| compound | symmetry | system | theory | remark | result | lab value |
|---|---|---|---|---|---|---|
| ScBiSbInO6 | R3 | P = 2 GPa | evGW@r2SCAN | - | calculated band-gap energy 4.6 eV | - |
| PdBaGe3 | I4mm | - | DFT-PBEsol | - | basal-plane resistivity due to electron-phonon scattering at 300 K 15.92 uOhm cm; phonon resistivity ρ_ph parallel to c at T = 300 K 28.38 uOhm cm; electron-phonon coupling strength λ 0.395; average distance an electron travels between collisions at 300 K 9.204 nm | - |
| ordered Zr0.5Ti1.5N | Amm2 | - | DFT-PBEsol | - | DOS near E_F (about ±0.2 eV) 0.501 states/eV per atom | - |
| Nb3Se2 | I4/mmm | - | r2SCAN+rVV10 | - | DOS near E_F (about ±0.2 eV) 0.391 states/eV per atom | - |
| VZrSi2O7 | C2 | - | PBEsol+DMFT | - | largest persistent d-electron local moment in the paramagnet 2.944 μB; max. instantaneous d moment 3.008 μB | - |
| ordered SrSe0.25S0.75 | Cmmm | - | r2SCAN+rVV10 | - | reciprocal of the direction-averaged inverse hole effective mass 0.529 m_e | - |
| Al2GaN3 | P63mc | - | r2SCAN0 | - | calculated minimum direct band gap 5.802 eV | Al2GaN3 (alloy, P63mc): band gap 4.87 eV (film, optical transmittance and reflectance) |
| Zn4HgCdSe2Te4 | P2 | - | DFT-HSE06 | doubtful: it includes the strain energy of another functional's geometry | formation energy from the elements -0.4 eV atom⁻¹ | - |
| HfH2Se2 | C2/m | - | HSE06+D3(BJ) | - | calculated band-gap energy 1.1 eV | - |
| RhSrKF6 | P312 | +1.5% (11-20) biaxial strain | DFT-PBEsol | - | volume per atom 17 Å³/atom | - |
| PbC2N2S2 | P-1 | - | rVV10 | - | volume per atom 19 Å³/atom | PbC2N2S2 (C2/c): volume 18.62 Å³/atom (diffraction) |
| ordered Cu2Sn0.5Si0.5S3 | Cm | - | DFT-r2SCAN | - | volume per atom 19 Å³/atom | - |